{"compound": "antifluorite lithium telluride", "space_group": "Fm-3m", "system": "uniaxial [001] strain of +0.75%", "method": "PBEsol+D3(BJ)", "remark": "without LO-TO splitting", "highest optical phonon frequency at Γ [cm^-1]": 351}
{"compound": "NaSn3", "space_group": "Pm-3m", "system": "+1.2% uniaxial strain along [001]", "method": "MACE-MPA-0 (machine-learned potential)", "remark": "without LO-TO splitting", "highest optical phonon frequency at Γ [cm^-1]": 151}
{"compound": "SnZn3O4", "space_group": "P3m1", "method": "PBEsol", "remark": "without LO-TO splitting", "highest optical phonon frequency at Γ [cm^-1]": 537}
{"compound": "SrCu2O2", "space_group": "I41/amd", "method": "PBE", "remark": "without LO-TO splitting", "highest optical phonon frequency at Γ [cm^-1]": 579}
{"compound": "SrPbZrTiO6", "space_group": "Pmm2", "method": "PBEsol", "remark": "without LO-TO splitting", "highest optical phonon frequency at Γ [cm^-1]": 785}
{"compound": "alpha-cristobalite silica", "system": "under an applied pressure of 6 GPa", "method": "PBE", "remark": "without LO-TO splitting", "highest optical phonon frequency at Γ [cm^-1]": 1094, "measured": "SiO2 (P41212) at ambient pressure: highest zone-centre phonon = 1196 cm⁻¹ (powder, infrared spectroscopy)"}
{"compound": "AgLiBeS2", "space_group": "I-4m2", "method": "SevenNet-0 (machine-learned potential)", "remark": "without LO-TO splitting", "highest optical phonon frequency at Γ [cm^-1]": 585}
{"compound": "LiPdGa2", "space_group": "Fm-3m", "method": "PET-MAD-S 1.6 (machine-learned potential)", "remark": "without LO-TO splitting", "highest optical phonon frequency at Γ [cm^-1]": 354}
{"compound": "MnFe3B4", "space_group": "Pm", "method": "PET-OMat-S (machine-learned potential)", "remark": "without LO-TO splitting", "highest optical phonon frequency at Γ [cm^-1]": 756}
{"compound": "Nb3V2CN4", "space_group": "R-3m", "method": "PET-OMat-S (machine-learned potential)", "remark": "without LO-TO splitting", "highest optical phonon frequency at Γ [cm^-1]": 642}
{"compound": "SnSi2O6", "space_group": "C2/c", "system": "biaxially strained by +1% in the (100) plane, cell otherwise fixed", "method": "PBEsol", "remark": "without LO-TO splitting", "highest optical phonon frequency at Γ [cm^-1]": 1077}
{"compound": "tetragonal rutile tin dioxide", "method": "rigid-ion Morse (force field)", "remark": "without LO-TO splitting", "highest optical phonon frequency at Γ [cm^-1]": 857, "measured": "highest zone-centre phonon = 782 cm⁻¹ (rutile, single crystal, B2g, Raman active)"}
{"compound": "Si3C2Ge", "space_group": "Cm", "method": "PET-MAD-S 1.6 (machine-learned potential)", "remark": "without LO-TO splitting", "highest optical phonon frequency at Γ [cm^-1]": 794}
{"compound": "lutetium tantalate", "space_group": "P-4m2", "method": "PBEsol", "remark": "without LO-TO splitting", "highest optical phonon frequency at Γ [cm^-1]": 672}
{"compound": "carbon", "space_group": "Fd-3m", "method": "LDA", "remark": "without LO-TO splitting", "highest optical phonon frequency at Γ [cm^-1]": 1340, "measured": "highest zone-centre phonon = 1332 cm⁻¹ (diamond, single crystal, T2g, Raman)"}
{"compound": "VCoSi", "space_group": "F-43m", "method": "PBEsol", "remark": "without LO-TO splitting", "highest optical phonon frequency at Γ [cm^-1]": 372}
{"compound": "Sc4InAlN6", "space_group": "C2/m", "system": "-1% uniaxial strain along [001]", "method": "PBE", "remark": "without LO-TO splitting", "highest optical phonon frequency at Γ [cm^-1]": 669}
{"compound": "Cd2SSe", "system": "atomically thin sheet", "method": "PET-OMat-S (machine-learned potential)", "remark": "without LO-TO splitting", "highest optical phonon frequency at Γ [cm^-1]": 221}
{"compound": "GaAlAsSb", "space_group": "R3m", "method": "PET-OMAD-S (machine-learned potential)", "remark": "without LO-TO splitting", "highest optical phonon frequency at Γ [cm^-1]": 350}
{"compound": "LaLuCO", "space_group": "R3m", "system": "+3% strain along the [0001] axis, no transverse cell relaxation", "method": "SevenNet-0 (machine-learned potential)", "remark": "without LO-TO splitting", "highest optical phonon frequency at Γ [cm^-1]": 498}
{"compound": "YGaAl2N4", "space_group": "P3m1", "method": "PET-OMat-S (machine-learned potential)", "remark": "without LO-TO splitting", "highest optical phonon frequency at Γ [cm^-1]": 757}
{"compound": "GaAlP2", "space_group": "R3m", "method": "PET-OMat-S (machine-learned potential)", "remark": "without LO-TO splitting", "highest optical phonon frequency at Γ [cm^-1]": 428}
{"compound": "B2NP", "space_group": "P-6m2", "method": "GFN1-xTB (tight binding)", "remark": "doubtful: it relaxed to a cell whose proportions differ from the given one's by over 8%; without LO-TO splitting", "highest optical phonon frequency at Γ [cm^-1]": 1361}
{"compound": "titanium orthosilicate", "space_group": "P2", "method": "SevenNet-0 (machine-learned potential)", "remark": "without LO-TO splitting", "highest optical phonon frequency at Γ [cm^-1]": 1128}